| Crystal | Symmetry | Case | Theory | Remark | Result | lab value |
|---|---|---|---|---|---|---|
| Se2TeZn3 | No. 156 | neutral tellurium-on-selenium antisite (site 1 of 2), 24-atom cell | HSE06 hybrid DFT | - | calculated widest gap near the Fermi level 1.657 eV; calculated gap between filled and empty levels 1.657 eV | - |
| AsGa6P5 | No. 157 | nitrogen substituting for phosphorus (site 1 of 2), 1 in 15 | r2SCAN meta-GGA | - | calculated widest gap near the Fermi level 0.960 eV; calculated gap between filled and empty levels 0.960 eV | - |
| ScSbO4 | I41md | neutral Sb vacancy, 24-atom cell | HSE06 hybrid DFT | doubtful | calculated widest gap near the Fermi level 1.582 eV | - |
| LiNbO3-type lithium tantalate | - | rhodium substituting for tantalum, 1 in 8 | HSE06 hybrid DFT | - | calculated widest gap near the Fermi level 1.573 eV; calculated gap between filled and empty levels 1.349 eV; net spin moment of the cell 2 μB; largest spin moment on one atom 1.122 μB | undoped LiTaO3 (R3c): band gap = 4.7 eV |
| AsCaNSr2 | No. 74 | - | HSE06 hybrid DFT | - | calculated widest gap near the Fermi level 1.096 eV; calculated gap between filled and empty levels 1.096 eV | - |
| barium metaniobate (BaNb2O6) | No. 55 | germanium substituting for oxygen (site 2 of 3), 1 in 24 | r2SCAN meta-GGA | - | calculated widest gap near the Fermi level 2.072 eV; calculated gap between filled and empty levels 0.745 eV | undoped BaNb2O6 (C2221): band gap = 3.84 eV (powder, diffuse reflectance) |
| Mg3CdS2Se2 | Cmm2 | - | HSE06 hybrid DFT | - | calculated widest gap near the Fermi level 3.182 eV; calculated gap between filled and empty levels 3.182 eV | - |
| BaPdTe | No. 194 | strontium substituting for barium, 1 in 8 | HSE06 hybrid DFT | - | calculated widest gap near the Fermi level 0.565 eV; calculated gap between filled and empty levels 0.565 eV | - |
| Al3GaIn2Sb6 | No. 25 | zinc substituting for aluminum (site 1 of 2), 1 in 6 | MS0 | - | calculated widest gap near the Fermi level 0.604 eV; calculated gap between filled and empty levels 0.000 eV | - |
| Al5As2GaSb4 | No. 156 | silicon substituting for gallium, 1 in 4 | HSE06 hybrid DFT | - | calculated widest gap near the Fermi level 0.720 eV; calculated gap between filled and empty levels 0.000 eV | - |
| Al3InP4 | No. 115 | gallium substituting for aluminum (site 1 of 2), 1 in 12 | HLE17 | - | calculated widest gap near the Fermi level 2.575 eV; calculated gap between filled and empty levels 2.575 eV | - |
| yttrium orthoaluminate (YAlO3) | No. 167 | scandium substituting for yttrium, 1 in 8 | B1WC | - | calculated widest gap near the Fermi level 6.093 eV; calculated gap between filled and empty levels 6.093 eV | - |
| Cd3S2Se | No. 186 | neutral vacancy on the selenium sublattice, 36-atom cell | HSE06 hybrid DFT | - | calculated widest gap near the Fermi level 1.855 eV; calculated gap between filled and empty levels 1.855 eV | - |
| Al6As5Sb | No. 21 | neutral vacancy on the aluminum sublattice (next to 4 As), 24-atom cell | GAM | - | calculated widest gap near the Fermi level 1.019 eV; calculated gap between filled and empty levels 0.000 eV | - |
| KYRuH6 | F-43m | neutral Y-on-Ru antisite, 72-atom cell | vdW-DF2 | doubtful | calculated widest gap near the Fermi level 1.170 eV | - |
| AlN4ScY2 | No. 82 | oxygen substituting for nitrogen, 6.25% O | HSE06 hybrid DFT | doubtful: the moment doesn't fit the electron count, so bands are partly filled on this k-mesh | calculated widest gap near the Fermi level 2.968 eV; calculated gap between filled and empty levels 0.000 eV; net spin moment of the cell 0.750 μB; largest spin moment on one atom 0.033 μB | - |
| rhombohedral lanthanum gallate | No. 167 | aluminum substituting for gallium, 1 in 8 | BEEF-vdW | - | calculated widest gap near the Fermi level 3.546 eV; calculated gap between filled and empty levels 3.546 eV | undoped LaGaO3 (orthorhombic perovskite, Pnma): band gap = 4.4 eV |
| Cl4O2PuRb2 | No. 12 | - | HSE06 hybrid DFT | doubtful | calculated widest gap near the Fermi level 2.829 eV | - |
| GaInN3Sc | No. 12 | cadmium substituting for gallium (site 1 of 2), 1 in 4 | HSE06 hybrid DFT | - | calculated widest gap near the Fermi level 2.084 eV; calculated gap between filled and empty levels 0.000 eV | - |
| KC2N2I | C2/m | - | r2SCAN+D4 | - | calculated widest gap near the Fermi level 4.857 eV; calculated gap between filled and empty levels 4.857 eV | - |
| CdHg3S8Zn4 | No. 156 | neutral vacancy on the mercury sublattice (site 1 of 3), 48-atom cell | GGA-PBEsol | - | calculated widest gap near the Fermi level 0.458 eV; calculated gap between filled and empty levels 0.000 eV | - |
| Tl2PdCl3Br | Amm2 | Pb substituting for Tl, 1 in 8 | HSE06 hybrid DFT | - | calculated widest gap near the Fermi level 2.022 eV; calculated gap between filled and empty levels 0.000 eV | - |
| Ba2BrCIN2 | No. 8 | neutral nitrogen-on-bromine antisite, 28-atom cell | HSE06 hybrid DFT | - | calculated widest gap near the Fermi level 2.886 eV; calculated gap between filled and empty levels 2.886 eV; net spin moment of the cell 2 μB | - |
| SnWMoS6 | - | neutral S vacancy (next to 1 Sn and 2 W) in a sheet, 27-atom cell | HSE12 | doubtful: the k-mesh, or the interpolation on it, may be too coarse | calculated widest gap near the Fermi level 1.428 eV; calculated gap between filled and empty levels 1.428 eV | - |